Computed values

Pd5ZnSe (P4/mmm)
functional: rSCAN
remark: doubtful: it includes the strain energy of another functional's geometry
energy of formation: -0.34 eV/atom

BaScSe2 (R-3m)
functional: HSE06 hybrid DFT
bulk modulus: 60 GPa

tetragonal hafnium zirconium vanadium germanide (HfZrV2Ge2) (P4mm)
functional: HSE12
calculated band gap: 0.00 eV

orthorhombic GeS2 (Pnnm)
functional: HSE06 hybrid DFT
density: 3.392 g/cm³
mean distance to the nearest neighbour: 2.279 Å
lattice constant a: 5.081 Å
lattice constant b: 6.569 Å
lattice constant c: 4.011 Å
mean distance from the Ge site to its 6 nearest neighbours: 2.744 Å
lab value: GeS2 (orthorhombic, Fdd2): density = 2.94 g/cm³ (287 K)

tetragonal scandium nitride (Sc4N3) (I4/mmm)
functional: r2SCAN meta-GGA
calculated band gap: 0.00 eV

Sc2Co3Pt (R-3m)
functional: HSE06 hybrid DFT
calculated band gap: 0.00 eV

VMoN (P4/nmm)
functional: HISS
lowest optical phonon at the zone centre (negative if imaginary): 112.1 cm⁻¹

Na2GeBr2Cl2 (Cmmm), +3% uniaxial strain along [010], other dimensions held
functional: r2SCAN meta-GGA
energy relative to the unstrained cell: 2.531 meV/atom
uniaxial stress, positive in tension: 0.958 GPa

tetragonal zinc aluminum selenide (ZnAl2Se4) (I-42m), -2% biaxial strain in the (110) plane
functional: GGA-PBEsol
volume: 22.7 Å³/atom
lab value: unstrained ZnAl2Se4 (I-4): volume = 23.58 Å³/atom (diffraction)

rhombohedral gallium aluminum nitride (GaAlN2) (R-3m), at 16 GPa
functional: SevenNet-l3i5 (machine-learned potential)
volume: 8.6 Å³/atom

MnP-type PdSi (Pnma), -1.2% biaxial strain in the (100) plane
functional: PET-OMat-S (machine-learned potential)
remark: without LO-TO splitting
top optical phonon: 369 cm-1

tetragonal intermetallic Sc2NiZn (P4/mmm)
functional: MS0
density of states within about 0.2 eV of the Fermi level: 0.591 states/eV per atom

Ga2SbTe4 (I4/m)
functional: r2SCAN meta-GGA
density: 5.567 g/cm³
mean distance to the nearest neighbour: 2.712 Å
lattice constant a: 8.211 Å
lattice constant c: 6.827 Å
mean distance from the Te site to its 2 nearest neighbours: 2.651 Å

rhombohedral sodium lutetium telluride (NaLuTe2) (R-3m)
functional: PET-MAD-S 1.6 (machine-learned potential)
bulk modulus: 33 GPa

Rb2K2SrCa3Sb4 (Fmm2)
functional: r2SCAN+D3(BJ)
remark: doubtful: it includes the strain energy of another functional's geometry
energy of formation: -0.98 eV/atom

chalcopyrite AuInS2
functional: PET-OMAD-S (machine-learned potential)
energy of formation: -0.28 eV/atom